DFT results

formula  symmetry  system  expt.  functional  remark  result
Ag2 O11 Ta4  R-3c  at the lattice parameters of Na2Ta4O11  -  r²SCAN  -  average nearest-neighbor distance ⟨dNN⟩ 2.046 Å; mean Ag-site bond distance (CN = 7) 2.640 Å
Hf2Ti2CN3  Pmm2  +3% biaxial strain in the (010) plane  -  GGA-PBE  -  length of lattice vector a 3.230 Å; b-axis length 4.393 Å; cell length c 6.440 Å; density 9.209 g/cm^3; average nearest-neighbor distance ⟨dNN⟩ 2.194 Å; shortest C–neighbor distance in the first coordination shell 2.198 Å
C2 Ge1 Si1  P-6m2  -  -  PBE+D3(BJ)  -  lowest ω_opt(Γ) (< 0 if imaginary) 48.00 cm⁻¹; mean high-frequency relative permittivity 9.170; directionally averaged long-wavelength refractive index 3.028
Ge1 Mo1 Si7 W3  Pm  under biaxial strain of -1% in the (010) plane  -  GGA-PBEsol  -  atomic volume 13.4 Å3/atom
Cs1 F6 Hf1 K1  P3m1  -  -  GGA-PBEsol  -  electron effective mass m* 0.54 mₑ
ScRh3C  Pm-3m  -  -  SevenNet-l3i5 (machine-learned potential)  -  atomic volume 13.8 Å3/atom
B1 Ga1 N2  R3m  -  -  WC  without LO-TO splitting  ω_max(Γ) 1092 cm⁻¹
Cu3AsSe4  I-42m  -1.5% uniaxial strain along [100]  -  GGA-PBE  -  near-Fermi-level density of states (DOS, window half-width ≈ 0.2 eV) 0.386 states/eV per atom; E_strained − E_unstrained 0.679 meV atom⁻¹; uniaxial tensile stress (negative in compression) -0.621 GPa
Mn3 Ni2 Pd2  R3m  -  -  MACE-MPA-0 (machine-learned potential)  not the ground state  Hill-averaged shear modulus GH 74.65 GPa; aggregate Young's modulus Y (VRH) 190.8 GPa; C11 245.5 GPa; C12 83.89 GPa; C13 81.92 GPa; C33 310.3 GPa
cubic titanium dioxide  Fm-3m  under 6 GPa  TiO2 (phase not stated) at ambient pressure: band gap = 3.2 eV (pure)  LDA  -  calculated band gap 1.03 eV
rock-salt hafnium nitride  Fm-3m  -  volume = 11.53 Å³/atom (diffraction)  BLYP  -  atomic volume 12.1 Å3/atom
trigonal tellurium  P3121  -  volume = 34.00 Å³/atom (diffraction)  PBE+D3+SOC  -  atomic volume 33.9 Å3/atom
Cr1 F4 Li1  I41/amd  -  -  MACE-MPA-0 (machine-learned potential)  -  atomic volume 11.5 Å3/atom
C1 Ni1 Ru1  Fdd2  -  -  GGA-PBE  -  atomic volume 10.7 Å3/atom
Mg1 O3 Zn2  Cc  -1.5% axial strain in the [001] direction  -  rigid-ion Morse (force field)  -  atomic volume 11.7 Å3/atom
Pd1 Sn1 Th1  F-43m  -  -  r²SCAN  -  electron effective mass m* 0.27 mₑ
CsCl-type HfPt  -  -  -  GGA-PBE  -  near-Fermi-level density of states (DOS, window half-width ≈ 0.2 eV) 0.807 states/eV per atom; Fermi-surface average of vF 6.079 10⁵ m/s; Hill-averaged shear modulus GH 33.41 GPa; aggregate Young's modulus Y (VRH) 94.57 GPa; C11 210.2 GPa; C12 173.5 GPa
Ge3Si5  Amm2  +1.5% biaxial strain in the (001) plane  -  GGA-PBEsol  without LO-TO splitting  ω_max(Γ) 469 cm⁻¹
Nb1 Ni1 S4  P-6m2  under biaxial strain of -1.2% in the (0001) plane  -  r2SCAN+rVV10  -  near-Fermi-level density of states (DOS, window half-width ≈ 0.2 eV) 0.510 states/eV per atom; E_strained − E_unstrained 3.963 meV atom⁻¹; avg. in-plane stress (+ = tension) -2.727 GPa
Na2 Ni2 O7 Sb2  C2/m  -  -  PBE+U  -  atomic volume 17.9 Å3/atom
La2 S1 Se2  P-6m2  -  -  MACE-MPA-0 (machine-learned potential)  without LO-TO splitting  ω_max(Γ) 312 cm⁻¹
iron (Fe)  Fm-3m  -  Fe (α, Im-3m): bulk modulus = 168 GPa (300 K)  TPSS  doubtful  bulk modulus K 315 GPa
Ge1 Hf1 O4  P-3m1  38% unlike-species pairs, P3m1 ordering  -  r²SCAN  -  E_f -2.51 eV atom⁻¹
aurivilliusite (Hg2OI)  -  -  -  r2SCAN+rVV10  -  calculated band gap 1.06 eV